WGeSi in No. 12, biaxially strained by +1.2% in the (010) plane | DFT-PBEsol | volume 14.4 Å³ per atom
Sn in P63/mmc | WC | volume 34.7 Å³ per atom [experiment: Sn (I41/amd): volume = 27.06 Å³/atom (298 K, diffraction)]
Li2TiMoO6 in P4/mmm, at 5 GPa | vdW-DF | volume 11.5 Å³ per atom
strontium zirconium oxide (SrZrO<sub>3</sub>) in No. 99 | SevenNet-0 (machine-learned potential) | volume 14.9 Å³ per atom [experiment: SrZrO3 (Pnma): volume = 13.79 Å³/atom (diffraction)]